## SrCa$_{2}$Te$_{3}$ in Immm
SevenNet-0 (machine-learned potential) results
volume: 34.5 Å³/atom

## Ni$_{6}$Co$_{5}$Pt in Pm
r²SCAN results
volume: 11.1 Å³/atom

## matlockite-type BaFI
SevenNet-0 (machine-learned potential) results
remark: doubtful: it relaxed to a cell whose proportions differ from the given one's by over 8%
volume: 31.3 Å³/atom
observed: volume = 28.74 Å³/atom (diffraction)

## RhTeBr in C2/m
rVV10 results
volume: 25.7 Å³/atom

## BaAu$_{2}$InSn in P4/nmm
r²SCAN results
volume: 26.6 Å³/atom

## TiCoGe in Cmc2$_{1}$
r²SCAN+rVV10 results
volume: 13.7 Å³/atom

## Ir7Al in Immm
r²SCAN results
volume: 14.1 Å³/atom

## RaAg2SnSe4 in I222
PET-MAD-S 1.6 (machine-learned potential) results
volume: 30.0 Å³/atom

## MoPO4F in C2/c
GGA-PBEsol results
remark: doubtful: the cells may be in different spin or electronic states, so their differences needn't come from the stated change
volume: 12.9 Å³/atom

## Li$_{2}$AlBSe$_{4}$ in C2
HSE results
volume: 20.4 Å³/atom

## ordered PbSe$_{0.5}$Te$_{0.5}$ in I4$_{1}$/amd
GGA-PBEsol results
volume: 31.0 Å³/atom

## MgScRuIrZn$_{2}$ in P1
r²SCAN results
volume: 15.3 Å³/atom

## strontium tungstate in Cmc2$_{1}$
PET-MAD-S 1.6 (machine-learned potential) results
volume: 13.4 Å³/atom

## Sc5As3Se3 in Pmm2
r²SCAN results
volume: 29.9 Å³/atom

## Na$_{2}$AgAsS$_{4}$ in I$\bar{4}$
HSE results
volume: 23.5 Å³/atom

## Fe2RuCo5Ni2 in Cm
GGA-PBEsol results
volume: 10.8 Å³/atom